Simulation summary

When TiHfC2 (P4/mmm) is calculated with revTPSS, the density of states within about 0.2 eV of the Fermi level is 0.147 states/eV per atom. We ran PET-OMAD-S (machine-learned potential) on NiAs-type magnesium selenide and found that its energy of formation is -1.26 eV per atom. When MgSe (phase not stated) is measured, the formation enthalpy is -272.9 kJ/mol. When 2H-aluminum phosphide is calculated with optB88-vdW, the hole mass (harmonic mean over directions) is 0.459 m_e. We ran MEAM (force field) on fcc lead (at 1 GPa) and found that its volume is 29.7 Å³ per atom. Experimentally, Pb (Fm-3m) at ambient pressure has a volume of 30.32 Å³/atom (diffraction). We ran DFT-r2SCAN on Ga2PAs (R-3m) and found that its volume is 17.8 Å³ per atom. When HfNiGe (F-43m) (-1.2% biaxial strain in the (001) plane) is calculated with WC (remark: doubtful), the mean electron mass is 0.63 electron masses. When rock-salt LiCl (Fm-3m) (at 6 GPa) is calculated with GW (G0W0 from PBE), the computed smallest direct gap is 9.937 eV. As measured, LiCl (NaCl structure, Fm-3m) at ambient pressure has a band gap of 9.5 eV (approximate value). When palladium (at 8 GPa) is calculated with AM05, the volume is 14.1 Å³ per atom. Measurements on Pd (Fm-3m) at ambient pressure find a volume of 14.71 Å³/atom (diffraction). When NaTl-type LiZn is calculated with DFT-PBEsol, the bulk modulus is 48 GPa. When CaF2-type cobalt disilicide is calculated with DFT-PBEsol, the lattice constant a is 5.313 Å, the density is 5.098 g/cm³ and the mean distance to the nearest neighbour is 2.301 Å. Experiment gives it a = 5.36 Å (fluorite, 298 K) and a density of 4.98 g/cm³ (C1). We ran DFT-PBEsol on InAlP2 (P-4m2) (on the lattice of GaAlP2) and found that its mean electron mass is 0.33 electron masses. When Zr2NbCN2 (P-3m1) is calculated with SevenNet-0 (machine-learned potential), the bulk modulus is 278 GPa. When zinc telluride (+1.6% biaxial strain in the (001) plane) is calculated with PBE+D3(BJ) (remark: without LO-TO splitting), the top optical phonon is 195 cm⁻¹. As measured, unstrained ZnTe (zinc blende, F-43m) has a highest zone-centre phonon of 177 cm⁻¹ (single crystal, 300 K, off-resonance Raman). When Ru3Rh (P-6m2) is calculated with DFT-r2SCAN, the resistivity times mean free path, ρλ (in the basal plane) is 4.854 10⁻¹⁶ Ω m² and the resistivity times mean free path, ρλ (along c) is 7.671 10⁻¹⁶ Ω m². We ran DFT-PBEsol on delafossite CuRhO2 (R-3m) (remark: without LO-TO splitting) and found that its top optical phonon is 691 cm⁻¹. When Sn2GeSi (P-4m2) (+3.6% biaxial strain in the (001) plane) is calculated with DFT (LDA), the computed band gap is 0.00 eV. When O3-sodium cobalt oxide is calculated with DFT (LDA) (remark: without LO-TO splitting), the top optical phonon is 597 cm⁻¹. Experimentally, it has a highest zone-centre phonon of 586.4 cm⁻¹ (alpha, three-layer hexagonal cell, powder, 300 K, Raman). When rock-salt indium nitride is calculated with DFT-r2SCAN, the computed band gap is 0.42 eV. Experiment gives InN (wurtzite, P63mc) a band gap of 0.69 eV (298 K). We ran DFT-PBEsol on Ti2RuAl (Fm-3m) (remark: doubtful) and found that its resistivity at 300 K is 103.8 μΩ cm. We ran SevenNet-l3i5 (machine-learned potential) on Ru2RhPt (I4/mmm) and found that its bulk modulus is 280 GPa. We ran DFT-PBEsol on C15 ZrW2 (-1% biaxial strain in the (110) plane) and found that its density is 14.15 g/cm³, its mean distance to the nearest neighbour is 2.810 Å, its shortest distance from W to its first shell of neighbours is 2.653 Å, its longest distance from W to its first shell of neighbours is 2.705 Å and its strain normal to the (110) plane is 0.968 %. Experimentally, unstrained ZrW2 (Cu2Mg type, Fd-3m) has a density of 14.31 g/cm³. When ZrSiC2 (P3m1) is calculated with PET-MAD-S 1.6 (machine-learned potential) (remark: doubtful), the mean lattice thermal conductivity at 300 K is 59.34 W/(m K), the lattice thermal conductivity across the c axis at 300 K is 61.51 W/(m K), the lattice thermal conductivity along the c axis at 300 K is 55.00 W/(m K) and the mean lattice thermal conductivity at 300 K with a single isotope of each element is 65.76 W/(m K). When Mg2ZnO3 (I4/mmm) is calculated with rigid-ion Morse (force field), the volume is 9.4 Å³ per atom. When Mg2SiGeO6 (R3) is calculated with PET-OMAD-S (machine-learned potential), the shear modulus (Hill average) is 107.6 GPa, the Young's modulus (Hill average) is 270.1 GPa, the highest zone-centre vibration of the computed cell is 726.1 cm⁻¹, the energy of mixing from MgGeO3 and MgSiO3 in the R-3 structure is 6.480 meV/atom, the Poisson's ratio (Hill average) is 0.255 and the longitudinal speed of sound in a polycrystal is 8.651 km/s.